First-principles data

compound  symmetry  system  functional  remark  result  experiment
Sc2TaCo  Imm2, No. 44  +1% isotropic strain within the (010) plane  r²SCAN+rVV10  -  calculated bandgap 0.0 eV  -
V3ZnN2  P63/mmc, No. 194  -  HSE06 hybrid DFT  -  DOS within ~0.4 eV of EF 0.381 states/eV per atom  -
Mg2RuFeO6  R3, No. 146  R3-type order, 100% pairs of dissimilar atoms  r2SCAN meta-GGA  doubtful: the run may have ended in a false, metastable or unconverged electronic or spin state  magnetic moment 0.4 μB/atom  -
WMn2In  P4/mmm  -  DFT-LDA  -  DOS within ~0.2 eV of EF 1.002 states/eV per atom; avg. Fermi velocity vF 1.823 10⁵ m/s; degree of spin polarisation around EF -57.67 %; maximum site-projected spin moment 0.424 μ_B; magnetocrystalline anisotropy per atom (positive favours an easy axis over an easy plane) -0.169 meV atom⁻¹; K_MCA (> 0 for an easy axis) -1.991 MJ/m³  -
TiWMn  I4mm, No. 107  +2% isotropic strain within the (110) plane  SevenNet-0 (machine-learned potential)  -  strain energy 7.232 meV atom⁻¹; mean in-plane stress (negative in compression) 3.598 GPa  -
HfZrMo2N4  P3m1, No. 156  -  r²SCAN+D3(BJ)  -  DOS within ~0.2 eV of EF 0.414 states/eV per atom  -
MnRh  Pm-3m  -  DFT (PBEsol)  -  cell volume per atom 13 Å^3/atom  volume = 14.20 Å³/atom (diffraction)
RbCaVI2Cl4  C2, No. 5  NM calculation  mBEEF  doubtful: it includes the strain energy of another functional's geometry  relative energy vs. FM start 1856 meV per V atom  -
Cu2HgTiSe2Te2  C2, No. 5  -  DFT (PBEsol)  -  E_form -0.3 eV per atom  -
cesium dibromoiodate(I)  P63/mmc, No. 194  -  mTASK  -  electron effective mass m* 2.32 mₑ  -
Ir4MgZnTi2  I4/mmm, No. 139  -  HSE06 hybrid DFT  doubtful: it includes the strain energy of another functional's geometry  E_form -0.9 eV per atom  -
CrSeSO8  Cm, No. 8  -  rev-vdW-DF2  -  mean bond length between the Cr site and its 6 nearest neighbours 1.935 Å  -